Computed values

iron(II) pyrophosphate in No. 14 by r2SCAN+U → ρ_calc 3.81 g cm⁻³, energy relative to competing phases -18 meV per atom
Y4MgCu in No. 216 by DFT (r2SCAN) → net magnetization 0.07 μ_B/atom
Cs6MgS4 in No. 186 by hybrid DFT (HSE06) → computed lowest direct bandgap 2.74 eV, computed energy gap including spin-orbit interaction 2.74 eV
Tb2CoGa8 in P4/mmm by DFT (PBEsol) → V/N 17.4 A^3/atom
BaSrSm4O8 in No. 26 by hybrid DFT (HSE06) (remark: 4f levels left out) → computed lowest direct bandgap 4.74 eV, computed energy gap including spin-orbit interaction 4.73 eV
Ni3Ga7 in No. 229, temperature: 300 by DFT (r2SCAN) (remark: without scattering by electrons; metallic, and in good metals electrons carry most of the heat; the lattice part leaves out scattering by electrons, so may be too high) → lattice contribution to the thermal conductivity at 300 K, maximized over direction (Boltzmann equation, r2SCAN functional) 2.76 W/m·K, mean κ_lat at 300 K with no phonon–isotope scattering (r2SCAN phonon BTE) 2.77 W/m·K, phononic thermal conductivity κ_ph parallel to the crystallographic a axis at 300 K from the BTE at the r2SCAN level 2.76 W/m·K, r2SCAN lattice thermal conductivity κ_L in the b direction at 300 K from the phonon Boltzmann equation 2.76 W/m·K, r2SCAN BTE lattice thermal conductivity along c at 300 K 2.76 W/m·K
Li5MnF8 in Cmmm by derived from displacements and Berry phases for the dielectric response (r2SCAN+U) → lowest IR-active phonon frequency 161 1/cm
CaCrO4 in I41/amd by hybrid DFT (HSE06) → computed lowest direct bandgap 3.84 eV, ρ_calc 3.15 g cm⁻³, energy relative to competing phases -94 meV per atom; vs measured: density = 3.12 g/cm³
zinc orthovanadate in No. 64 by G0W0@r2SCAN (with r2SCAN's spin-orbit coupling added) → computed lowest direct G₀W₀ quasiparticle gap including SOC 4.77 eV, computed G0W0+SOC direct–fundamental gap difference 0.06 eV
CuHg2InS4 in No. 121, temperature: 300 by Boltzmann equation in the hybrid HSE06 → directionally averaged HSE06 κ_L at 300 K 1.91 W/m·K, lowest directional lattice thermal conductivity at 300 K from the Boltzmann transport equation with HSE06 1.53 W/m·K, HSE06 Boltzmann-transport lattice thermal conductivity anisotropy (highest/lowest direction) at 300 K 1.37, mean relative phonon linewidth at 300 K (BTE, HSE06) 4.04 %, ratio of coherences' conductivity κ_C to total lattice thermal conductivity at 300 K (Boltzmann equation, HSE06) 6.89 %
β-MnNi by DFT (r2SCAN) → absolute value of the spin polarization at E_F 40 %
monoclinic Nb6C5 by DFT (r2SCAN) → bulk modulus K 248 GPa
CrO(OH) in Pmn21 by r2SCAN+U → computed band gap 2.85 eV; vs measured: CrO(OH) (phase not stated): optical gap = 3.0 eV (n-type inner layer of passive film on Cr, pH 8.5 buffer, photocurrent spectroscopy)
Cu2ZnSiSe2S2 in C2 by hybrid DFT (HSE06) → κ_ph at 300 K along the most thermally conductive direction, from the BTE at the HSE06 level 5.12 W/m·K
YHf2Ru3 in No. 123, gap: HSE06 by PBEsol, with independent particles → thickness for OD 3 at 193 nm 37 nm, thin-film refractive index (n) at λ = 193 nm 1.88, film extinction coefficient at 193 nm 2.82
Y2InSn3 in Cmmm by DFT (r2SCAN) → net magnetization 0.00 μ_B/atom
LiSc3Ru2 in No. 164 by DFT (r2SCAN) → bulk modulus K 105 GPa
Mg3WN4 in No. 31 by hybrid DFT (HSE06) → V/N 12.8 A^3/atom
lutetium tantalate in No. 13 by hybrid DFT (HSE06) → computed band gap 6.03 eV
Rb2SeS2 in Cmc21 by r2SCAN+rVV10 → lattice contribution to the thermal conductivity at 300 K, maximized over direction (Boltzmann equation, r2SCAN functional) 0.91 W/m·K
Sr8Bi5I in No. 82 by r2SCAN+rVV10 → bulk modulus K 31 GPa
cubic zirconium vanadate in No. 205 by r2SCAN+U → ρ_calc 2.86 g cm⁻³, energy relative to competing phases -33 meV per atom; vs measured: density = 3.0223 g/cm³ (cubic, ceramic, 300 K, XRD Rietveld refinement)
YAg in No. 221 by DFT (r2SCAN) → V/N 23.8 A^3/atom; vs measured: volume = 23.70 Å³/atom (diffraction)
Hf3GeO8 in No. 215 by DFT (r2SCAN) → ρ_calc 9.57 g cm⁻³, energy relative to competing phases 13 meV per atom, cohesive energy (E_coh) 7.11 eV per atom